First-principles data

1. BaCa2Sn (001) surface (Cmcm), 13.5 Å thick film: r2SCAN+SOC density of states within about 0.2 eV of the Fermi level 0.917 states/eV per atom
2. AsNiSc2 (Amm2): r2SCAN+rVV10 density of states within about 0.2 eV of the Fermi level 0.514 states/eV per atom, mean Fermi velocity 3.106 10⁵ m/s
3. CrCo3, (0001) film, about 8 Å thick, with Ni for the outermost Co: DFT-LDA (remark: doubtful) density of states within about 0.2 eV of the Fermi level 1.252 states/eV per atom, spin polarisation near the Fermi level 48.67 %, largest spin moment on one atom 1.580 μB
4. Cu2SnTe3 (Imm2): r2SCAN+SOC density of states within about 0.2 eV of the Fermi level 0.093 states/eV per atom
5. Al4LaY5 (P4/mmm): GGA-PBEsol density of states within about 0.2 eV of the Fermi level 0.628 states/eV per atom, shear modulus (Hill average) 34.21 GPa, Young's modulus (Hill average) 84.48 GPa, elastic constant C11 81.28 GPa, elastic constant C12 37.94 GPa, elastic constant C13 43.66 GPa
6. Hf4MnRh3 (P4/mmm): GGA-PBEsol density of states within about 0.2 eV of the Fermi level 0.734 states/eV per atom, elastic constant C11 223.9 GPa, elastic constant C12 146.2 GPa, elastic constant C13 193.9 GPa, elastic constant C33 198.7 GPa, elastic constant C44 60.57 GPa
7. Ge2SiTi3Zr3 (10-10) surface (P-62m), 12.1 Å thick film: GGA-PBEsol density of states within about 0.2 eV of the Fermi level 0.904 states/eV per atom
8. Ni2Pd3 (C2/c): vdW-DF-C09 density of states within about 0.2 eV of the Fermi level 1.648 states/eV per atom, spin polarisation near the Fermi level -79.49 %, largest spin moment on one atom 0.853 μB
9. AgNi3Sn3 (Cm): WC density of states within about 0.2 eV of the Fermi level 0.526 states/eV per atom
10. AgBaSi (100) surface (Immm), 4.5 Å thick film: r²SCAN (remark: doubtful) density of states within about 0.2 eV of the Fermi level 0.546 states/eV per atom
11. Pd5Te (110) surface (C2/m), 9.2 Å thick film: HSEsol density of states within about 0.2 eV of the Fermi level 0.419 states/eV per atom
12. TeTi5 (100) surface (Cmmm), 8.1 Å thick film: HSE03 density of states within about 0.2 eV of the Fermi level 1.045 states/eV per atom
13. Sc2IrCo (Fm-3m): optB88-vdW density of states within about 0.2 eV of the Fermi level 0.360 states/eV per atom, mean Fermi velocity 4.679 10⁵ m/s, spin polarisation near the Fermi level 32.89 %, largest spin moment on one atom 0.448 μB
14. Cr2S4Zr (C2/m): BEEF-vdW density of states within about 0.2 eV of the Fermi level 0.402 states/eV per atom, spin polarisation near the Fermi level 16.02 %, largest spin moment on one atom 2.787 μB
15. DyRh2Si2 (I4/mmm): PBEsol+U density of states within about 0.2 eV of the Fermi level 1.153 states/eV per atom, spin polarisation near the Fermi level -65.66 %, largest spin moment on one atom 4.508 μB [observed: ordered moment = 9.9 μB (for Dy, neutron powder diffraction)]
16. Ti6PtTe2 (P-62m), (10-10) surface, 12.5 Å film: r2SCAN+SOC density of states within about 0.2 eV of the Fermi level 1.118 states/eV per atom